Q: What does DFT (PBEsol) give for ZrTiN2 [Pmmn]?
A: The density of states within about 0.2 eV of the Fermi level is 0.379 states/eV per atom.

Q: What does PBE+D3(BJ) give for S-site As (site 7 of 8) in SnZrS4 [P3m1] (4.17% As)?
A: The lattice constant a is 3.654 Å, the lattice constant c is 23.07 Å, the mean distance from the doped site to its 3 nearest neighbours is 2.683 Å and the change in volume per atom is -0.563 %.

Q: What does DFT (PBE) give for a (110)-oriented MnFeNi2 surface [Pmmm] (6.3 Å film)?
A: The magnetic moment is 1.99 μB per atom.

Q: What does r2SCAN meta-GGA give for the (11-20) face of molybdenum phosphide (MoP) [P-6m2] (6.4 Å film)?
A: The work function is 4.60 eV.

Q: What does DFT (PBE) give for CuPt-ordered InAlP2?
A: The volume is 23.5 Å³ per atom.

Task: estimate the HSE06 hybrid DFT result for a (010)-oriented YSc2InAlN5 surface [Imm2] (9.2 Å film).
Answer: calculated smallest direct gap 2.062 eV

Q: What does DFT (PBE) give for the (001) surface of rutile VO2 [P42/mnm] (7.1 Å film)?
A: The density of states within about 0.2 eV of the Fermi level is 0.449 states/eV per atom, the spin polarisation near the Fermi level is 95.06 % and the largest spin moment on one atom is 0.782 μB.

Q: What does DFT (PBEsol) give for N-site C (site 1 of 2) in beta-silicon nitride (1 in 24)?
A: The net spin moment of the cell is 1 μB and the largest spin moment on one atom is 0.364 μB.

Task: estimate the PBE0 result for a neutral Se-on-Mo antisite (next to 6 S) in MoSSe [P-6m2] (24-atom cell).
Answer: calculated gap between filled and empty levels 1.243 eV

Task: estimate the DFT (PBE) result for a (100)-oriented Co2Cu surface [I4/mmm] (6.4 Å film).
Answer: density of states within about 0.2 eV of the Fermi level 0.936 states/eV per atom, spin polarisation near the Fermi level -64.88 % and largest spin moment on one atom 1.865 μB

Task: estimate the rev-vdW-DF2 result for Ti2BC [P21/m] (remark: doubtful: it includes the strain energy of another functional's geometry).
Answer: formation energy -0.83 eV per atom

Q: What does DFT (PBE) give for a (11-20)-oriented InGaPAs surface [R3m] (10.4 Å film)?
A: The surface energy is 0.57 J/m².

Q: What does vdW-DF-C09 give for a (100)-oriented WRuN surface [P4/nmm] (4.2 Å film)?
A: The density of states within about 0.2 eV of the Fermi level is 0.709 states/eV per atom.

Task: estimate the PBE+D3(BJ) result for TiSnSe4 [P3m1].
Answer: lattice constant a 3.677 Å and lattice constant c 12.05 Å

Task: estimate the DFT (PBE) result for a (010)-oriented NaY2ScS4 surface [C2/m] (3.9 Å film).
Answer: density of states within about 0.2 eV of the Fermi level 0.639 states/eV per atom

Q: What does DFT (PBE) give for CaCu2O2 [I41/amd]?
A: The hole mass (harmonic mean over directions) is 0.636 m_e.

Task: estimate the DFT-LDA result for the (100) face of stishovite (silica) (12.7 Å film).
Answer: calculated smallest direct gap 4.857 eV
When bulk SiO2 (P42/mnm) is measured, the optical gap is 8.75 eV (single crystal, 290 K, optical absorption threshold).

Task: estimate the MACE-MPA-0+D3(BJ) (machine-learned potential) result for β-lead(II) oxide [Pbcm].
Answer: volume 19.4 Å³ per atom
When it is measured, the volume is 19.08 Å³/atom (diffraction).

Q: What does DFT (PBEsol) give for HfWC [P3m1]?
A: The lowest optical phonon at the zone centre (negative if imaginary) is 118.6 cm⁻¹.

Q: What does RPBE give for a (100)-oriented W4BO surface [I-4m2] (4.4 Å film)?
A: The density of states within about 0.2 eV of the Fermi level is 0.626 states/eV per atom.

Task: estimate the MACE-MPA-0 (machine-learned potential) result for a (001)-oriented simple cubic germanium surface (16.3 Å film).
Answer: surface energy 0.41 J/m²
In the lab, Ge (Fd-3m) shows a surface energy of 1.06 J/m² ({111} implied).

Q: What does MS2 give for a (010)-oriented GeSiO4 surface [Cmmm] (9.2 Å film)?
A: The ionization energy is 7.74 eV.

Task: estimate the rSCAN result for a neutral Mo vacancy in WMoSi4 [Cmmm] (36-atom cell).
Answer: density of states within about 0.4 eV of the Fermi level 0.123 states/eV per atom

Task: estimate the DFT (PBEsol) result for a neutral missing In atom in Sc2InN3 [Immm] (30-atom cell).
Answer: mean outward shift of the defect site's first shell of neighbours 0.092 Å and largest shift of a host atom 0.123 Å